{"formula": "AgGeSiP₃", "sg": "No. 8", "xc": "PET-MAD-S 1.6 (machine-learned potential)", "B0 [GPa]": 76}
{"formula": "ordered Mg₀.₅Zn₀.₅S₀.₇₅Te₀.₂₅", "sg": "No. 8", "xc": "HSE06", "ΔHf [eV atom⁻¹]": -1.1}
{"formula": "Pt5PdZn4", "sg": "P4/mmm", "case": "(101) surface, 11.1 Å film", "xc": "r2SCAN", "DOS within ~0.2 eV of EF [states/eV per atom]": 0.450}
{"formula": "Co₆Al₅CdSi₃", "sg": "No. 12", "case": "close pair", "xc": "r2SCAN", "d_min(Cd–Cd) [angstrom]": 2.701}
{"formula": "ScCu9Ga2", "sg": "C2/m", "xc": "r2SCAN", "a [angstrom]": 8.403, "unit-cell edge length b [angstrom]": 4.852, "c lattice constant [angstrom]": 8.310}
{"formula": "Ti₅V₃C₄", "sg": "No. 8", "xc": "optB88-vdW", "DOS within ~0.4 eV of EF [states/eV per atom]": 0.783}
{"formula": "SrTiN2", "sg": "P4/nmm", "case": "(100) surface, 9.6 Å film", "xc": "PBEsol", "theoretical minimum direct energy gap [eV]": 1.234, "expt.": "bulk SrTiN2 (P4/nmm): band gap 1.63 eV (polycrystal, optical absorption edge)"}
{"formula": "ordered CdS₀.₇₅Te₀.₂₅", "sg": "No. 160", "xc": "r2SCAN", "a [angstrom]": 4.271, "c lattice constant [angstrom]": 41.98}
{"formula": "ordered PbS₀.₅Se₀.₅", "sg": "No. 69", "xc": "r2SCAN+rVV10", "remark": "doubtful", "hole eff. mass (directional harmonic avg.) [mₑ]": 0.139}
{"formula": "Ta₂NbW₆Al₃", "sg": "No. 71", "xc": "PET-OMAD-S (machine-learned potential)", "remark": "doubtful: it relaxed to a cell whose proportions differ from the given one's by over 8%", "ΔHf [eV atom⁻¹]": 0.1}
{"formula": "ordered FeAsSb₀.₇₅P₀.₂₅", "sg": "No. 8", "xc": "PET-OMat-S (machine-learned potential)", "polycrystalline transverse sound velocity [km s⁻¹]": 3.134, "elastic Debye temperature θD [K]": 403.6}
{"formula": "ordered In₀.₅Ga₀.₅Se", "sg": "No. 2", "xc": "PBEsol", "G_VRH [GPa]": 13.00, "Young's modulus (Voigt–Reuss–Hill average) [GPa]": 32.78, "maximum zone-centre vibrational frequency of the computational cell [cm⁻¹]": 275.4, "Poisson's ratio (Voigt–Reuss–Hill average)": 0.261, "longitudinal wave speed cL in a polycrystal [km s⁻¹]": 2.695, "polycrystalline transverse sound velocity [km s⁻¹]": 1.533}
{"formula": "ordered Hf₁.₅Zr₀.₅N", "sg": "No. 12", "case": "F substitutional on N (next to 4 Hf and 2 Zr), 1 in 12", "xc": "r2SCAN", "substitution energy [eV]": 0.2}
{"formula": "stannite Cu₂HgSnSe₄", "sg": "No. 121", "case": "Ru substitutional on Sn, 1 in 5", "xc": "r2SCAN", "a [angstrom]": 5.841, "c lattice constant [angstrom]": 11.36, "avg. dopant–NN distance (4 neighbors) [angstrom]": 2.373, "ΔV_atom/V_atom [%]": -1.922}
{"formula": "MgYPt₂", "sg": "No. 225", "case": "(110) surface plane, 4.7 Å film", "xc": "r2SCAN", "WF [eV]": 3.2}
{"formula": "CaBiSbO₆", "sg": "No. 149", "xc": "HSE06", "ΔHf [eV atom⁻¹]": -1.6}
{"formula": "ordered Cd₀.₂Hg₀.₈Te", "sg": "No. 8", "case": "In substitutional on Hg (site 2 of 2), 1 in 12", "xc": "LDA", "remark": "doubtful", "substitution energy [eV]": 0.1}
{"formula": "K₂MnH₆", "sg": "No. 225", "case": "(110) surface plane, 8.6 Å film", "xc": "r2SCAN+rVV10", "conduction band minimum below the vacuum level [eV]": 2.9}
{"formula": "Ba3Ga2", "case": "(110) film, about 12 Å thick, with Sr for the outermost Ba", "xc": "PBEsol", "WF [eV]": 2.5}
{"formula": "Zr3PdPtNiAl3", "sg": "P-6", "xc": "HSE06", "remark": "doubtful: it includes the strain energy of another functional's geometry", "energy of mixing ΔE_mix (reference states: Zr₃Pt₂NiAl₃ and Zr₃Pd₂NiAl₃, both in space group P6̄2m) [meV per atom]": -0.959}
{"formula": "AgInTe₂", "sg": "No. 122", "case": "Lu substitutional on Ag, 1 in 8", "xc": "r2SCAN", "a [angstrom]": 6.565, "c lattice constant [angstrom]": 13.05, "avg. dopant–NN distance (4 neighbors) [angstrom]": 2.883, "ΔV_atom/V_atom [%]": 3.113}
{"formula": "HfNbO₄", "sg": "No. 113", "case": "F substitutional on O (next to 2 Hf and 1 Nb), 1 in 16", "xc": "HSE06", "remark": "doubtful: the run may have ended in a false, metastable or unconverged electronic or spin state", "substitution energy [eV]": 0.1}
{"formula": "YbOs₂Si₂", "sg": "No. 139", "case": "Ga substitutional on Si, 1 in 10", "xc": "MS-B86bl", "DOS within ~0.4 eV of EF [states/eV per atom]": 0.475}
{"formula": "ScIn2N3", "sg": "Immm", "case": "(010) surface, 4.6 Å film", "xc": "SCAN+rVV10", "remark": "doubtful: it includes the strain energy of another functional's geometry", "γ_surf [J/m2]": 1.2}
{"formula": "GaB₃N₃P", "sg": "No. 156", "xc": "rev-vdW-DF2", "hole eff. mass (directional harmonic avg.) [mₑ]": 0.372}
{"formula": "TiGa2F8", "sg": "C2/m", "case": "(010) surface, 10.3 Å film", "xc": "PET-MAD-S 1.6 (machine-learned potential)", "γ_surf [J/m2]": 0.4}
{"formula": "HfTi4NbN6", "sg": "Pm", "case": "neutral N vacancy (next to 1 Hf and 5 Ti), 24-atom cell, from the pure elements", "xc": "r2SCAN", "ΔEf [eV]": 3.0}
{"formula": "MgTl2SiSe4", "sg": "I-42m", "xc": "PET-MAD-S 1.6 (machine-learned potential)", "V/N [Å³/atom]": 27}
{"formula": "B11 TiAu", "case": "Pb substitutional on Au, 1 in 16", "xc": "PBEsol", "remark": "doubtful: the average over energy may be far from the value at the Fermi level itself, and can even change the other way", "DOS within ~0.4 eV of EF [states/eV per atom]": 0.596}
{"formula": "RbTiSe2", "case": "(001) film, about 8 Å thick (on the ordered crystal's own axes), with S for the outermost Se", "xc": "PBEsol", "ionisation energy [eV]": 3.8}
{"formula": "KNaZnCdBiSb", "sg": "No. 8", "xc": "PET-OMat-S (machine-learned potential)", "energy of mixing ΔE_mix (reference states: KNaCd₂BiSb and KNaZn₂BiSb, both in space group P3m1) [meV per atom]": 19.20}
{"formula": "W₃S₄Te₂", "sg": "No. 8", "case": "Bi substitutional on Te (site 1 of 2), 1 in 6", "xc": "r2SCAN+D3(BJ)", "substitution energy [eV]": 1.5}